Calculated properties

Compound	Space group	experiment	Functional	Mean atomic volume [Å3/atom]
BaCu₄Te₃	No. 63	-	r²SCAN	23.7
LaAgAl₄	No. 12	-	r²SCAN	20.5
KNaHgBr₄	No. 11	-	r2SCAN+rVV10	31.7
Mg3Au3Zn2	Immm	-	r²SCAN	16.9
Ca₂Ni₂Rh₃B₄	No. 69	-	r²SCAN	13.0
Zr₃Ti₂Zn	No. 123	-	r²SCAN	20.0
silica	No. 8	volume 18.43 Å³/atom (298 K, diffraction)	r²SCAN	18.8
RbLi2OsCl8	P-1	-	r2SCAN+rVV10	24.4
Nb5W4	I4/mmm	-	r²SCAN	16.9
Na₃DyBi₂Se₆	No. 12	-	r2SCAN+rVV10	25.9
LaCe₂O₄I	No. 123	-	r2SCAN+U	20.7
Y3Fe7B2	R-3m	-	r²SCAN	14.2